DFT results

PdTa2Sb3 [P-4m2, tetragonal] by HSE06 hybrid DFT → calculated band gap 0.00 eV
Y2In2BN5 [R-3m] by r2SCAN meta-GGA (remark: without LO-TO splitting) → highest optical phonon frequency at Γ 694 cm⁻¹
TiSnO3 [P21/m, monoclinic], +2.4% biaxial strain in the (010) plane by r2SCAN+rVV10 → lowest optical phonon frequency at Γ (imaginary shown as negative) 59.23 cm⁻¹
Cu3RhHf2 [P4mm, tetragonal], at 16 GPa by vdW-DF3-opt1 → V/N 13.8 Å^3/atom
BC8 Si, at 6 GPa by GFN1-xTB (tight binding) (remark: without LO-TO splitting) → highest optical phonon frequency at Γ 458 cm⁻¹; vs expt.: Si (Fd-3m) at ambient pressure: highest zone-centre phonon = 521 cm⁻¹ (at room temperature, by Raman spectroscopy)
LaNa2KI6 [R3, rhombohedral], +1% biaxial strain in the (0001) plane by DFT (PBEsol) → ε(0) 7.0
In2MoSbO8 [Cmmm, orthorhombic] by HSE06 hybrid DFT (remark: not the ground state; without LO-TO splitting) → highest optical phonon frequency at Γ 804 cm⁻¹
Cu2ZnY3 [P4/mmm, tetragonal] by DFT (PBEsol) → electrical resistivity at 300 K 33.1 micro-ohm cm
cubic perovskite MoBaO3 [Pm-3m, cubic], +3.6% biaxial strain in the (001) plane by r2SCAN meta-GGA → lowest optical phonon frequency at Γ (imaginary shown as negative) 126.3 cm⁻¹
ZnCd3SSe2Te [Cm], +2% uniaxial strain along [010] by DFT (PBEsol) → V/N 27.2 Å^3/atom
Cu3CdO4 [R3m, rhombohedral] by PBEsol+U → electronic DOS in a window of about ±0.2 eV centered on the Fermi energy 0.866 states/eV per atom
Ga4In3NAs6 [Cm, monoclinic] by HISS → calculated band gap 0.59 eV
orthorhombic SiS2, -0.75% uniaxial strain along [010] by DD-PBE0 → calculated band gap 4.49 eV
Zr2NbC [Cmcm, orthorhombic], +2% biaxial strain in the (010) plane by HSE06 hybrid DFT → lowest optical phonon frequency at Γ (imaginary shown as negative) -89.58 cm⁻¹
IrCoHf2La [Cmcm, orthorhombic] by r2SCAN+rVV10 → heat of formation -0.48 eV per atom
Rh2YB2C [I4/mmm, tetragonal] by DFT (PBEsol) → ρ0λ along c 13.85 10⁻¹⁶ Ω m²
RhAg2CsCl6 [R-3, rhombohedral] by DFT (PBEsol) → modulus of rigidity (Hill average) 6.02 GPa, Hill-averaged Young's modulus 16.27 GPa, c11 39.00 GPa, c12 23.58 GPa, c13 9.40 GPa
ZnCdCaS3 [Cm, monoclinic] by r2SCAN+D3(BJ)-ATM → heat of formation -1.33 eV per atom
HfRb2Cl2I4 [C2/m, monoclinic] by r2SCAN+D3(BJ) → V/N 37.1 Å^3/atom
AgSrI2Br [C2, monoclinic] by DFT (PBEsol) → harmonic mean of the directional hole effective masses 2.239 m_0, modulus of rigidity (Hill average) 7.95 GPa, Hill-averaged Young's modulus 21.38 GPa, polycrystalline Poisson's ratio ν (Hill average) 0.346, longitudinal acoustic velocity (polycrystalline average) 2.574 km s⁻¹
ThTeF2 [Pmmn], -1.6% uniaxial strain along [001] by r2SCAN meta-GGA → V/N 19.4 Å^3/atom
YCd2SbO6 [R3] by r2SCAN+D3(BJ) → ε(0) 15.1
ScAg5Si [P4/mmm] by DFT-LDA → V/N 17.2 Å^3/atom
PbSi4C5 [R3m, rhombohedral] by DFT (PBEsol) → c44 108.8 GPa, polycrystalline Poisson's ratio ν (Hill average) 0.212, longitudinal acoustic velocity (polycrystalline average) 8.207 km s⁻¹, polycrystalline shear wave velocity 4.961 km s⁻¹, Debye temperature from elastic constants 718.9 K